GGA-PBEsol gives LuIn3 (Pm-3m) a lowest Γ-point phonon frequency excluding acoustic modes (imaginary reported as negative) of 89.85 cm⁻¹.

GGA-PBEsol gives Ga4NPSb2 (R3m) (at a pressure of 1 GPa) a DOS near EF (about ±0.2 eV) of 0.154 states/eV per atom.

MACE-MPA-0 (machine-learned potential) gives ordered Ta0.25Nb0.75 (Pm-3n) a Voigt–Reuss–Hill shear modulus of 46.84 GPa, a Hill Young's modulus EH of 129.5 GPa, an elastic tensor component C11 of 252.9 GPa, an elastic tensor component C12 of 147.3 GPa and an elastic tensor component C44 of 43.24 GPa.

rigid-ion Morse (force field) gives MnGeO3 (R3c) (at a pressure of 2.5 GPa) (remark: not the ground state; doubtful) a volume of 10 Å³ per atom. Experiment gives MnGeO3 (Pbca) at ambient pressure a volume of 12.20 Å³/atom (diffraction).